Simulation summary

r²SCANh run on Sc16W15N48S (space group R3) finished: bandgap calculated with spin–orbit coupling (SOC) = 2.40 eV, crystal density = 7.50 g/cm3, decomposition energy (negative if stable) = 106 meV/atom
r²SCAN+rVV10 run on monoclinic aluminum niobate (space group #12) finished: electron band mass = 1.52 m_0
r²SCAN+U run on Cs2NpO4 (space group I4/mmm) finished: computed band gap Eg = 2.08 eV
r²SCAN run on Mn5Si3-type Zr5Si3 (space group #193) finished: computed band gap Eg = 0.00 eV; vs measured: band gap = 0 eV (a metal, no gap)
HSE06 run on avicennite (thallic oxide) finished: computed band gap Eg = 0.26 eV; vs measured: band gap = 1.4 eV
r²SCAN+rVV10 run on barium arsenate (space group #166) finished: formation enthalpy = -2.59 eV per atom; vs measured: formation enthalpy = -3421.7 kJ/mol, or -2.728 eV/atom (298.15 K)
r²SCAN+rVV10 run on intermetallic DyZnSn (space group #194) (remark: 4f moments left out) finished: magnetic moment per atom = 0.00 μB per atom
r²SCAN+rVV10 run on HfMoN (hafnium molybdenum nitride) (space group #129) finished: magnetic moment per atom = 0.00 μB per atom
r²SCAN+rVV10 run on intermetallic Ca3CuAg (space group #26) finished: modulus of rigidity = 14 GPa, modulus of elasticity = 37 GPa
r²SCAN+rVV10 run on Zn2TeS (space group P3m1) finished: modulus of rigidity = 28 GPa, modulus of elasticity = 73 GPa
r²SCAN run on intermetallic CrOs3 (space group #194) finished: crystal density = 19.11 g/cm3, decomposition energy (negative if stable) = 60 meV/atom, atomisation energy per atom = 6.90 eV per atom, total density of states (TDOS) at EF = 0.83 per eV per atom
r²SCAN run on Ta6V3Ni3C2 (space group Imm2) finished: modulus of rigidity = 133 GPa, modulus of elasticity = 339 GPa
HSE06+D3 run on Pb2Bi2Te5 (lead bismuth telluride) (space group #164) finished: computed minimum direct band gap = 0.81 eV, bandgap calculated with spin–orbit coupling (SOC) = 0.14 eV, crystal density = 8.37 g/cm3, decomposition energy (negative if stable) = 4 meV/atom; vs measured: Pb2Bi2Te5 (Pb2Bi2Se5 type, P-3m1): density = 8.1 g/cm³ (film, from lattice parameters, electron diffraction)
r²SCAN run on intermetallic LaCuIn (space group #189), (11-21) slab finished: surface energy γ = 0.98 J/m²
G₀W₀@r²SCAN run on Sr2Bi2Te5 (strontium bismuth telluride) (space group #164) finished: computed G0W0 band gap = 1.09 eV
r²SCAN run on PX-phase PTO finished: bulk elastic modulus = 68 GPa; vs measured: PbTiO3 (tetragonal perovskite, P4mm): bulk modulus = 88 GPa (single crystal, Brillouin light scattering)
a learned potential, on slabs that it relaxed and DFT didn't run on intermetallic Co8Pt (space group #139) finished: mean surface energy γ of the equilibrium morphology (slabs relaxed by ML force field, not by DFT) = 2.54 J/m², area fraction of the dominant facet family in the Wulff shape (MLIP-relaxed slabs, no DFT relaxation) = 52 %, flatness of the Wulff construction from slabs optimized with a machine-learned interatomic potential and not with DFT = 1, Wulff shape elongation (MLIP-relaxed slabs, no DFT relaxation) = 1, equilibrium morphology sphericity (slabs optimised by ML potential, not by DFT) = 0.95
r²SCAN run on Mg2FeIr5B2 (magnesium iron iridium boride) (space group #127) finished: magnetic moment per atom = 0.00 μB per atom
r²SCAN+U ΔSCF, scaled to measurement run on scheelite-type BaWO4 (space group I41/a) finished: estimated lowest 4f→5d absorption energy of Ce³⁺ = 3.92 eV
HSE06 run on BaGa2GeSe6 (space group P1) finished: computed minimum direct band gap = 2.86 eV, bandgap calculated with spin–orbit coupling (SOC) = 2.69 eV; vs measured: BaGa2GeSe6 (alloy, R3): band gap = 2.22 eV; BaGa2GeSe6 (trigonal, R3): band gap = 2.22 eV
the study of adsorption in HSE06 (starting from r²SCAN+rVV10's structures) run on AgZn2InTe4 (space group I-42m), (102) surface, slab: large finished: energy of adsorption of CO from the Heyd–Scuseria–Ernzerhof (HSE06) functional = -0.17 eV
r²SCAN run on KPbIO6 (space group #149), (0001) slab (remark: may be polar) finished: surface energy γ = 0.73 J/m²
r²SCAN run on Ba3TiS5 (barium titanium sulfide) (space group #140) finished: formation enthalpy = -2.20 eV per atom
r²SCAN+rVV10, at 300 K with vibrations run on Sc2BiTe (scandium bismuth telluride) (space group #57) finished: r2SCAN volume at room temperature including vibrational effects = 26.71 Å³/atom